DFT results

Compound, Symmetry, Theory, Remark, Volume per atom [Å³/atom], measured
B2 MnPd, Pm-3m, GGA-PBEsol, not the ground state, 14.5, volume = 15.63 Å³/atom (diffraction)
ordered InSb0.75As0.25, #215, GGA-PBEsol, -, 33.0, -
InGaAl2P4, #6, MACE-MPA-0 (machine-learned potential), -, 22.2, -
ScGaO3, R3c, MACE-MPA-0 (machine-learned potential), -, 11.0, -
Zn2ScGa3O8, R-3m, r2SCAN+D3(BJ), -, 10.6, -
ZnTa2O6, #5, GGA-PBE, -, 12.8, ZnTa2O6 (Pbcn): volume = 11.32 Å³/atom (diffraction)
beta-Ge3N4, -, r²SCAN, -, 12.3, -
KCuS2, #63, PET-MAD-S 1.6 (machine-learned potential), -, 29.2, -
Pd, -, r²SCAN, -, 15.0, volume = 14.71 Å³/atom (diffraction)
SnZn2O3, #8, GGA-PBE, -, 14.6, -
In4AlP3As2, #160, GGA-PBE, -, 26.4, -
ordered Mg0.75Zn0.25Se, #215, PET-OMAD-S (machine-learned potential), -, 25.2, -
B1 LiH, -, rSCAN, -, 8.0, volume = 8.16 Å³/atom (diffraction)
Lu2VAsO8, I-4m2, GGA-PBE, -, 13.1, -
alpha-ThSiO4, -, r²SCAN, -, 13.5, volume = 13.43 Å³/atom (diffraction)
ZnHgB4C2Si2, Pm, GGA-PBEsol, -, 12.9, -
Mg2SiGeO6, Cm, GGA-PBE, -, 10.0, -
Bi2O2S, #139, PBE+D3, -, 18.2, -
δ′-NbN, -, GGA-PBE, -, 10.7, volume = 10.55 Å³/atom (diffraction)
LaB6, #221, GGA-PBEsol, -, 10.1, volume = 10.26 Å³/atom (diffraction)
hcp Hf, #194, GGA-PBEsol, -, 21.7, volume = 22.38 Å³/atom (diffraction)
HfVO4, #7, GGA-PBEsol, -, 10.4, -
PdTe2, #164, GGA-PBEsol, -, 23.9, "volume = 23.90 Å³/atom (113 K, diffraction)"
Zn2TeS, P-4m2, PET-OMat-S+D3(BJ) (machine-learned potential), -, 23.6, -
HfN, #194, GGA-PBEsol, -, 11.3, HfN (Fm-3m): volume = 11.53 Å³/atom (diffraction)
CaNiH3, Pm-3m, GGA-PBEsol, -, 8.4, volume = 8.96 Å³/atom (diffraction)
CrFeCoSi, F-43m, GGA-PBE, doubtful, 11.2, -
ordered NaBr0.5Cl0.5, #123, PET-OMat-S (machine-learned potential), -, 25.4, -
ordered Nb0.25Ta0.75Se2, #12, GGA-PBEsol, -, 21.4, -
Ti6AlInN2, #123, MACE-MPA-0 (machine-learned potential), -, 14.5, -
Zr10AlGaSn6, #162, r²SCAN, -, 21.5, -
YSc2AlO6, #146, LDA, -, 11.1, -